Calculated properties

Task: estimate the r2SCAN result for HfNbO4 in I41md.
Answer: E_form -3.21 eV per atom

Q: What does r2SCAN give for Ca4EuO(BO3)3 in Cm?
A: The E_form is -3.13 eV per atom.

Q: What does r²SCAN+U give for MnFeGaO4 in Imma?
A: The E_form is -1.99 eV per atom.

Q: What does r2SCAN give for LiBr·H2O in Cmcm?
A: The E_form is -1.36 eV per atom.
As measured, LiBr·H2O (Cmcm) has a formation enthalpy of -662.4 kJ/mol for LiH2BrO, or -1.373 eV/atom (powder, 298.15 K, National Bureau of Standards evaluation of thermochemical measurements).